First-principles data

- double perovskite Ba2CdWO6, substitutional Hg on the Cd site (HgCd), 1 in 4: DD-RSH-CAM (remark: doubtful: the step to a band edge, which was taken from another method's bands, may not hold here) calculated largest spacing between adjacent energy levels near the Fermi level 5.140 eV, calculated energy gap between occupied and unoccupied states 5.140 eV
- In5Ga3TeSe7 (Pm): LDA calculated largest spacing between adjacent energy levels near the Fermi level 0.268 eV, calculated energy gap between occupied and unoccupied states 0.268 eV
- triclinic Fe3Al2Si3 (P-1): RS-DDH calculated largest spacing between adjacent energy levels near the Fermi level 0.602 eV, calculated energy gap between occupied and unoccupied states 0.602 eV [observed: band gap 0.18 eV (polycrystal, Arrhenius plot of resistivity)]
- triclinic ordered In0.5Ga0.5As0.375Sb0.625 (P1), neutral Sb antisite on the Ga site (SbGa) (site 4 of 4), 32-atom cell: HSE06 calculated largest spacing between adjacent energy levels near the Fermi level 0.468 eV, calculated energy gap between occupied and unoccupied states 0.468 eV